Calculations on Al3In (Pm-3m) with PBEsol yield a D_calc of 4.359 g/cm3, an average nearest-neighbour interatomic distance of 2.976 angstrom, a length of lattice vector a of 4.209 angstrom, a mean Al–neighbor distance (12 nearest neighbors) of 2.976 angstrom and a mean In–neighbor distance (12 nearest neighbors) of 2.976 angstrom.
With PBE, we obtain for HfIr3 (Pm-3m) a theoretical VBM–CBM gap of 0.00 eV.
Calculations on YScGaN3 (P3m1) (-2.25% biaxial strain in the (0001) plane, other dimensions held) with LDA yield an electron band mass of 0.33 mₑ.
With PBEsol, we obtain for KLaS2 (R-3m) a second-order elastic constant C13 of 23.42 GPa, a second-order elastic constant C33 of 56.40 GPa, a second-order elastic constant C44 of 22.24 GPa, a Poisson's ratio νH in the Hill approximation of 0.253, a polycrystalline longitudinal sound velocity of 4.504 km/s and a transverse sound velocity vt of the polycrystalline aggregate of 2.590 km/s.
With PET-MAD-S 1.6 (machine-learned potential), we obtain for TaTiMo2 (Fm-3m) (remark: without LO-TO splitting) an ω_max(Γ) of 257 cm^-1.
With LDA, we obtain for CaZn2Sb2 (P-3m1) a DOS within ~0.2 eV of EF of 0.047 states/eV per atom.
Calculations on Ti (P6/mmm) (-0.5% biaxial strain in the (0001) plane) with GFN1-xTB (tight binding) yield a lowest ω_opt(Γ) (< 0 if imaginary) of -52.70 cm^-1.
Calculations on BaAlSi (P-6m2) with RPBE yield a DOS within ~0.2 eV of EF of 0.549 states/eV per atom and an average vF of 4.245 10⁵ m/s.
Calculations on IrAgCu2 (P3m1) with PBEsol yield a lowest ω_opt(Γ) (< 0 if imaginary) of 54.63 cm^-1, a basal-plane ρe-ph at room temperature of 8.931 μΩ cm, an e-ph coupling constant of 0.393 and a 300 K electron mean free path of 9.681 nm.
With LDA, we obtain for MgSb2 (I4/mcm) an E_f of -0.06 eV per atom.
Calculations on 2H-silicon carbide (+0.8% biaxial strain in the (11-20) plane) with PBE0 yield a theoretical minimum direct energy gap of 5.797 eV. In experiments on unstrained SiC (3C, F-43m), the smallest direct gap is 6.0 eV (298 K).
Calculations on BeZn3Te4 (P-43m) with PET-OMAD-S (machine-learned potential) yield a GH of 27.17 GPa, a polycrystalline Young's modulus (Hill) of 69.37 GPa, a highest phonon frequency at q = 0 for the cell used in the calculation of 435.0 cm^-1, a ΔE_mix vs. F-43m ZnTe and F-43m BeTe of 9.313 meV per atom, a Poisson's ratio νH in the Hill approximation of 0.277 and a polycrystalline longitudinal sound velocity of 3.958 km/s.
With PBEsol, we obtain for vanadium aluminum carbide MAX phase (P63/mmc) (at 12 GPa) a length of lattice vector a of 2.823 angstrom, a unit-cell parameter c of 12.79 angstrom, a D_calc of 5.301 g/cm3, an average nearest-neighbour interatomic distance of 2.141 angstrom, a minimum first-shell distance around V of 1.973 angstrom and a longest center-to-vertex distance in the V coordination polyhedron of 1.973 angstrom. As measured, V2AlC (MAX phase, P63/mmc) at ambient pressure has a = 2.91, c = 13.19 Å. As measured, V2AlC (P63/mmc) at ambient pressure has a density of 4.81 g/cm³ (polycrystal).
Calculations on GaP (gallium phosphide) with PBE+D3(BJ) yield an electron band mass of 0.31 mₑ. As measured, it has an electron mass of 0.35 m_e (298 K).
Calculations on beta-tin (at 2 GPa) with PW91 yield a theoretical VBM–CBM gap of 0.00 eV. When Sn (I41/amd) at ambient pressure is measured, the band gap is 0 eV (a metal, no gap).
Calculations on rutile zinc fluoride (at 12 GPa) with PBEsol yield a lowest ω_opt(Γ) (< 0 if imaginary) of -86.24 cm^-1.
Calculations on MgZn2SSe2 (I-4m2) with PBE yield an atomic volume of 23.4 Å3/atom.
Calculations on Ti2NbCN2 (I4/mmm) with r2SCAN yield a second-order elastic constant C33 of 649.4 GPa, a second-order elastic constant C44 of 176.0 GPa, an isotropically averaged Drude plasma energy of 6.472 eV, an in-plane Drude plasma frequency of 7.374 eV, a Drude plasma frequency for light polarized along c of 4.112 eV and a directionally averaged resistivity–mean free path product of 8.338 10⁻¹⁶ Ω m².
Calculations on SrAl2Si2 (P-3m1) with LDA yield an atomic volume of 21.7 Å3/atom.
With PBEsol, we obtain for ScAlP2 (P-4m2) a directionally averaged hole effective mass (harmonic mean) of 0.924 mₑ, a GH of 10.17 GPa, a polycrystalline Young's modulus (Hill) of 29.17 GPa, a second-order elastic constant C11 of 113.8 GPa and a second-order elastic constant C12 of 39.62 GPa.
Calculations on Mo2PtCu (P4mm) with PBEsol yield an atomic volume of 14.4 Å3/atom.
Calculations on Sc2C (R-3m) (on the lattice of Y2C) with PBEsol yield a DOS within ~0.2 eV of EF of 1.270 states/eV per atom, an average vF of 1.917 10⁵ m/s, an isotropically averaged Drude plasma energy of 2.696 eV, an in-plane Drude plasma frequency of 3.223 eV, a Drude plasma frequency for light polarized along c of 1.009 eV and a directionally averaged resistivity–mean free path product of 15.77 10⁻¹⁶ Ω m².
Calculations on AlBAs2 (P-4m2) with WC (remark: doubtful) yield an electron band mass of 0.43 mₑ.
Calculations on Heusler TiCu2In with PBEsol yield a length of lattice vector a of 6.153 angstrom, a D_calc of 8.264 g/cm3 and an average nearest-neighbour interatomic distance of 2.664 angstrom. In the lab, it shows a = 6.228 Å (X-ray diffraction).